First-principles data

## rhombohedral HgAlSbTe in R3m, #160
PET-OMAD-S+D3(BJ) (machine-learned potential) results
elastic modulus C44: 15.12 GPa
polycrystalline Poisson's ratio ν (Hill average): 0.345
aggregate compressional wave velocity V_P: 3.358 km s⁻¹
v_t (polycrystal): 1.633 km s⁻¹
θ_D from the mean sound velocity: 175.1 K

## Ru5Al2 in R-3m
DFT-PBEsol results
elastic modulus C44: 54.90 GPa
maximum site-projected spin moment: 1.055 Bohr magnetons

## cubic MgTiPdIn in F-43m, #216
DFT-PBEsol results
elastic modulus C44: 62.56 GPa
Drude plasma energy ħω_p averaged over directions: 3.955 eV
orientation-averaged ρλ product: 13.89 10⁻¹⁶ Ω m²
polycrystalline Poisson's ratio ν (Hill average): 0.386

## hexagonal SrPdO3 in P6322, #182
SevenNet-l3i5 (machine-learned potential) results
elastic modulus C44: 36.90 GPa
polycrystalline Poisson's ratio ν (Hill average): 0.305
aggregate compressional wave velocity V_P: 5.140 km s⁻¹
v_t (polycrystal): 2.721 km s⁻¹
θ_D from the mean sound velocity: 359.6 K

## tetragonal ordered InP0.4As0.6 in I-4m2, #119
DFT-PBEsol results
elastic modulus C44: 37.72 GPa
polycrystalline Poisson's ratio ν (Hill average): 0.294
Vickers hardness (empirical model): 4.291 GPa
aggregate compressional wave velocity V_P: 4.296 km s⁻¹
v_t (polycrystal): 2.319 km s⁻¹
θ_D from the mean sound velocity: 256.7 K

## hexagonal BaPbSe2 in P63/mmc, #194
MACE-MPA-0 (machine-learned potential) results
elastic modulus C44: 26.73 GPa
polycrystalline Poisson's ratio ν (Hill average): 0.272
aggregate compressional wave velocity V_P: 3.350 km s⁻¹
v_t (polycrystal): 1.876 km s⁻¹
θ_D from the mean sound velocity: 192.6 K

## trigonal BaFeSO6 in P312, #149
SevenNet-l3i5 (machine-learned potential) results
elastic modulus C44: 31.81 GPa
polycrystalline Poisson's ratio ν (Hill average): 0.342
aggregate compressional wave velocity V_P: 5.684 km s⁻¹
v_t (polycrystal): 2.785 km s⁻¹
θ_D from the mean sound velocity: 389.4 K

## tetragonal ZrHf2Mo in P4/mmm, #123
PET-OMat-S (machine-learned potential) results
elastic modulus C44: 4.98 GPa
polycrystalline Poisson's ratio ν (Hill average): 0.426
aggregate compressional wave velocity V_P: 3.321 km s⁻¹
v_t (polycrystal): 1.193 km s⁻¹
θ_D from the mean sound velocity: 146.8 K

## tetragonal CuNbGe in I4/mmm, #139
PET-OMat-S (machine-learned potential) results
elastic modulus C44: 64.23 GPa
polycrystalline Poisson's ratio ν (Hill average): 0.288
aggregate compressional wave velocity V_P: 5.507 km s⁻¹
v_t (polycrystal): 3.003 km s⁻¹
θ_D from the mean sound velocity: 403.4 K

## hexagonal MgRh3B in P63/mmc, #194
PET-OMAD-S (machine-learned potential) results
elastic modulus C44: 61.62 GPa
polycrystalline Poisson's ratio ν (Hill average): 0.323
aggregate compressional wave velocity V_P: 5.621 km s⁻¹
v_t (polycrystal): 2.877 km s⁻¹
θ_D from the mean sound velocity: 408.4 K

## hexagonal VAuGa in P-62m, #189
MACE-MPA-0 (machine-learned potential) results
remark: not the ground state; doubtful: it relaxed to a cell whose proportions differ from the given one's by over 8%
elastic modulus C44: 43.44 GPa
polycrystalline Poisson's ratio ν (Hill average): 0.388
aggregate compressional wave velocity V_P: 3.699 km s⁻¹
v_t (polycrystal): 1.580 km s⁻¹
θ_D from the mean sound velocity: 212.2 K

## tetragonal RuNiCuAl2 in I4mm, #107
SevenNet-l3i5 (machine-learned potential) results
elastic modulus C44: 67.20 GPa
polycrystalline Poisson's ratio ν (Hill average): 0.336
aggregate compressional wave velocity V_P: 5.963 km s⁻¹
v_t (polycrystal): 2.966 km s⁻¹
θ_D from the mean sound velocity: 425.6 K

## tetragonal titanium cobalt antimonide in P4/nmm, #129
DFT-HSE06 results
elastic modulus C44: 52.37 GPa
polycrystalline Poisson's ratio ν (Hill average): 0.302
aggregate compressional wave velocity V_P: 5.603 km s⁻¹
v_t (polycrystal): 2.985 km s⁻¹
θ_D from the mean sound velocity: 395.5 K
measured: TiCoSb (F-43m): longitudinal speed of sound = 5.699 km/s, transverse speed of sound = 3.237 km/s, Debye temperature = 416 K (polycrystal, from elastic constants, from speeds of sound)

## tetragonal Cd2Zn3S4Se in I-4m2, #119
PET-MAD-S 1.6 (machine-learned potential) results
elastic modulus C44: 27.62 GPa
polycrystalline Poisson's ratio ν (Hill average): 0.343
aggregate compressional wave velocity V_P: 4.538 km s⁻¹
v_t (polycrystal): 2.219 km s⁻¹
θ_D from the mean sound velocity: 263.5 K

## tetragonal Ba2ScAgO4 in P4/mmm, #123
MACE-MPA-0 (machine-learned potential) results
elastic modulus C44: 10.19 GPa
polycrystalline Poisson's ratio ν (Hill average): 0.341

## tetragonal NaIn3P2S2 in P-4m2, #115
PET-OMAD-S (machine-learned potential) results
elastic modulus C44: 11.28 GPa
polycrystalline Poisson's ratio ν (Hill average): 0.350
aggregate compressional wave velocity V_P: 4.113 km s⁻¹
v_t (polycrystal): 1.973 km s⁻¹
θ_D from the mean sound velocity: 222.6 K

## Pt3Pd2 in P-3m1
EAM (force field) results
elastic modulus C44: 49.86 GPa
polycrystalline Poisson's ratio ν (Hill average): 0.390
aggregate compressional wave velocity V_P: 4.405 km s⁻¹
v_t (polycrystal): 1.867 km s⁻¹
θ_D from the mean sound velocity: 255.7 K

## tetragonal IrRhIn2 in P4/mmm, #123
SevenNet-0 (machine-learned potential) results
elastic modulus C44: 54.48 GPa
polycrystalline Poisson's ratio ν (Hill average): 0.405
aggregate compressional wave velocity V_P: 4.102 km s⁻¹
v_t (polycrystal): 1.638 km s⁻¹
θ_D from the mean sound velocity: 214.2 K

## cubic MgPtPdSn in F-43m, #216
DFT-PBEsol results
elastic modulus C44: 70.16 GPa
Drude plasma energy ħω_p averaged over directions: 7.154 eV
orientation-averaged ρλ product: 9.199 10⁻¹⁶ Ω m²
polycrystalline Poisson's ratio ν (Hill average): 0.390

## HfAuCuIn in F-43m
DFT-PBEsol results
elastic modulus C44: 65.23 GPa
Drude plasma energy ħω_p averaged over directions: 5.326 eV
orientation-averaged ρλ product: 13.61 10⁻¹⁶ Ω m²
polycrystalline Poisson's ratio ν (Hill average): 0.385
aggregate compressional wave velocity V_P: 3.795 km s⁻¹
v_t (polycrystal): 1.643 km s⁻¹

## hexagonal RbCuTe in P63/mmc, #194
PET-OMat-S+D3(BJ) (machine-learned potential) results
elastic modulus C44: 15.61 GPa
polycrystalline Poisson's ratio ν (Hill average): 0.236
aggregate compressional wave velocity V_P: 3.382 km s⁻¹
v_t (polycrystal): 1.988 km s⁻¹
θ_D from the mean sound velocity: 211.5 K

## trigonal InAl3As3Bi in P3m1, #156
PET-OMat-S (machine-learned potential) results
elastic modulus C44: 24.50 GPa
polycrystalline Poisson's ratio ν (Hill average): 0.271
aggregate compressional wave velocity V_P: 4.349 km s⁻¹
v_t (polycrystal): 2.436 km s⁻¹
θ_D from the mean sound velocity: 268.0 K

## cubic FeRuRhGe in F-43m, #216
DFT-HSE06 results
elastic modulus C44: 111.9 GPa
maximum site-projected spin moment: 3.616 Bohr magnetons
polycrystalline Poisson's ratio ν (Hill average): 0.343
aggregate compressional wave velocity V_P: 5.821 km s⁻¹
v_t (polycrystal): 2.848 km s⁻¹
θ_D from the mean sound velocity: 401.3 K

## Mg2PbS3 in P-3m1
PET-MAD-S 1.6 (machine-learned potential) results
elastic modulus C44: 47.76 GPa
polycrystalline Poisson's ratio ν (Hill average): 0.243
aggregate compressional wave velocity V_P: 5.173 km s⁻¹
v_t (polycrystal): 3.013 km s⁻¹
θ_D from the mean sound velocity: 363.4 K

## cubic Ag3Ge in Pm-3m, #221
DFT (LDA) results
elastic modulus C44: 36.71 GPa
polycrystalline Poisson's ratio ν (Hill average): 0.395
aggregate compressional wave velocity V_P: 3.982 km s⁻¹
v_t (polycrystal): 1.661 km s⁻¹
θ_D from the mean sound velocity: 220.7 K

## trigonal PbCd2SSe2 in P3m1, #156
MACE-MPA-0 (machine-learned potential) results
elastic modulus C44: 22.45 GPa
polycrystalline Poisson's ratio ν (Hill average): 0.330
aggregate compressional wave velocity V_P: 3.387 km s⁻¹
v_t (polycrystal): 1.708 km s⁻¹
θ_D from the mean sound velocity: 195.7 K

## trigonal Ba3Hf2PbO9 in P-3m1, #164
SevenNet-l3i5 (machine-learned potential) results
elastic modulus C44: 82.48 GPa
polycrystalline Poisson's ratio ν (Hill average): 0.259
aggregate compressional wave velocity V_P: 5.552 km s⁻¹
v_t (polycrystal): 3.167 km s⁻¹
θ_D from the mean sound velocity: 422.1 K

## tetragonal ordered Sn0.2Si0.8C in I-4, #82
PET-OMAD-S+D3(BJ) (machine-learned potential) results
elastic modulus C44: 190.4 GPa
polycrystalline Poisson's ratio ν (Hill average): 0.210
Vickers hardness (empirical model): 22.12 GPa
aggregate compressional wave velocity V_P: 9.561 km s⁻¹
v_t (polycrystal): 5.791 km s⁻¹
θ_D from the mean sound velocity: 855.1 K

## hexagonal V4AuCuC2 in P-6m2, #187
PET-MAD-S 1.6 (machine-learned potential) results
elastic modulus C44: 65.31 GPa
polycrystalline Poisson's ratio ν (Hill average): 0.302
aggregate compressional wave velocity V_P: 5.640 km s⁻¹
v_t (polycrystal): 3.002 km s⁻¹
θ_D from the mean sound velocity: 439.4 K

## NaBa2AgBr6 in R3
DFT-PBEsol results
elastic modulus C44: 5.92 GPa
highest zone-center phonon frequency of the computed cell: 162.3 cm^-1
polycrystalline Poisson's ratio ν (Hill average): 0.387
aggregate compressional wave velocity V_P: 2.364 km s⁻¹
v_t (polycrystal): 1.017 km s⁻¹
θ_D from the mean sound velocity: 106.1 K

## Ti2Nb2VN5 in P3m1
PET-OMAD-S (machine-learned potential) results
elastic modulus C44: 166.3 GPa
polycrystalline Poisson's ratio ν (Hill average): 0.223
aggregate compressional wave velocity V_P: 8.860 km s⁻¹
v_t (polycrystal): 5.291 km s⁻¹
θ_D from the mean sound velocity: 816.1 K

## hexagonal MnAgGa in P63/mmc, #194
PET-OMat-S (machine-learned potential) results
elastic modulus C44: 21.89 GPa
polycrystalline Poisson's ratio ν (Hill average): 0.371
aggregate compressional wave velocity V_P: 3.809 km s⁻¹
v_t (polycrystal): 1.722 km s⁻¹
θ_D from the mean sound velocity: 229.3 K